DFT results

At the r2SCAN+D3(BJ) level, C9H7As3 (space group P-1, triclinic) shows an average volume per atom of 13.8 Å³ per atom.

According to GGA-PBEsol, Ti7CoCu8 (space group Pmm2, orthorhombic) (+1.5% uniaxial strain along [001]) has an average volume per atom of 13.5 Å³ per atom.

At the PET-MAD-S 1.6 (machine-learned potential) level, ZnO (space group P3m1) (-2.4% uniaxial strain along [11-20]) shows an average volume per atom of 11.7 Å³ per atom. When unstrained ZnO (P63mc) is measured, the volume is 11.90 Å³/atom (293 K, diffraction).

At the PET-OMAD-S+D3(BJ) (machine-learned potential) level, LaF2I (space group R-3m, rhombohedral) (+1.5% biaxial strain in the (0001) plane) shows an average volume per atom of 21.0 Å³ per atom.

According to r²SCAN, GdGaO3 (space group Pm-3m, cubic) has an average volume per atom of 11.1 Å³ per atom.

According to LDA, Ti2I5Br (space group Amm2, orthorhombic) (+3% biaxial strain in the (001) plane) has an average volume per atom of 31.3 Å³ per atom.

According to EAM (force field), Co4Pt3 (space group I4/mmm) has an average volume per atom of 12.6 Å³ per atom.

According to GGA-PBEsol, CrRh5 (space group P4/mmm) (-2.4% uniaxial strain along [100]) has an average volume per atom of 13.0 Å³ per atom.

At the SCAN level, MgGeTeO6 (space group P312, trigonal) shows an average volume per atom of 10.7 Å³ per atom.

At the r2SCAN+D3(BJ)-ATM level, Ta2V3W (space group R-3m, rhombohedral) shows an average volume per atom of 15.4 Å³ per atom.

At the HSE level, Au12In3Sn (space group P4/mmm) shows an average volume per atom of 18.6 Å³ per atom.

According to MACE-MPA-0 (machine-learned potential), Co2Ni3Cu2Al7 (space group Amm2, orthorhombic) (-1% biaxial strain in the (010) plane) has an average volume per atom of 12.0 Å³ per atom.

At the GGA-PBEsol level, In3Ag2Co2Sb3 (space group P3m1) shows an average volume per atom of 20.7 Å³ per atom.

At the LDA level, Pb3CdS4 (space group P-43m, cubic) shows an average volume per atom of 31.0 Å³ per atom.

According to MACE-MPA-0 (machine-learned potential), DyPtSb (space group I-4m2, tetragonal) (+1% uniaxial strain along [001]) has an average volume per atom of 24.0 Å³ per atom.

According to MACE-MPA-0+D3(BJ) (machine-learned potential), Al6Se5S (space group P3m1) (+3% biaxial strain in the (0001) plane) has an average volume per atom of 25.2 Å³ per atom.

According to OFR2, Ti2ZrRuN4 (space group P-6m2, hexagonal) (at 3 GPa) has an average volume per atom of 10.3 Å³ per atom.

According to r2SCAN+D3(BJ), C12H4I4Te2S4 (space group P-1) has an average volume per atom of 19.8 Å³ per atom.

At the rVV10 level, C10H8N6 (space group P21) (at 0.5 GPa) shows an average volume per atom of 9.7 Å³ per atom. Experiment gives C10H8N6 (P21) at ambient pressure a volume of 9.85 Å³/atom (296 K, diffraction).

At the SevenNet-0 (machine-learned potential) level, BaPdCuGa (space group R3m, rhombohedral) shows an average volume per atom of 23.7 Å³ per atom.

At the LDA level, 8H-SiC (space group P63mc, hexagonal) (-0.8% biaxial strain in the (11-20) plane) shows an average volume per atom of 10.1 Å³ per atom. Experiment gives unstrained SiC (8-layer polytype, P63mc) a volume of 10.34 Å³/atom (diffraction).

According to SevenNet-l3i5 (machine-learned potential), D022 TaPd3 (space group I4/mmm, tetragonal) (-0.5% biaxial strain in the (110) plane) has an average volume per atom of 15.6 Å³ per atom. In the lab, unstrained TaPd3 (I4/mmm) shows a volume of 15.01 Å³/atom (diffraction).

At the HSE12s level, TaW6Mo (space group P4/mmm, tetragonal) shows an average volume per atom of 15.9 Å³ per atom.

According to HSE, Na4BaAs2 (space group R-3m) (+2% biaxial strain in the (10-10) plane) has an average volume per atom of 27.8 Å³ per atom.

According to PET-MAD-S 1.6 (machine-learned potential), LaBiS (space group P4/nmm, tetragonal) has an average volume per atom of 28.4 Å³ per atom.

At the GGA-PBEsol level, Y3NiAg2 (space group P4/mmm) shows an average volume per atom of 21.4 Å³ per atom.

According to r²SCAN, Ti3ZrRu4 (space group C2/m, monoclinic) has an average volume per atom of 15.2 Å³ per atom.

According to r2SCAN+rVV10, WPtNi2Al4 (space group R3m) has an average volume per atom of 13.2 Å³ per atom.

According to r²SCAN, Y2AuPd3 (space group P4mm, tetragonal) (+1% uniaxial strain along [100]) has an average volume per atom of 19.6 Å³ per atom.

At the rev-vdW-DF2 level, HfNbSe2Te2 (space group C2/m) (-0.5% biaxial strain in the (100) plane) shows an average volume per atom of 25.5 Å³ per atom.

According to r2SCAN+D3(BJ), WCl6 (space group P-31m, trigonal) has an average volume per atom of 25.4 Å³ per atom. When WCl6 (R-3) is measured, the volume is 25.50 Å³/atom (diffraction).

According to PET-OMat-S (machine-learned potential), chalcopyrite ZnSnAs2 (-0.75% biaxial strain in the (001) plane) has an average volume per atom of 26.1 Å³ per atom. Experiment gives unstrained ZnSnAs2 (I-42d) a volume of 25.04 Å³/atom (diffraction).